Computed values

DFT-PBEsol predicts that Cs2PdC2 (P-3m1, no. 164) has a volume per atom of 28.4 Å³ per atom. Experiment gives it a volume of 29.02 Å³/atom (diffraction).
DFT (LDA) gives YNi2P2 (I4/mmm) a volume per atom of 13.3 Å³ per atom.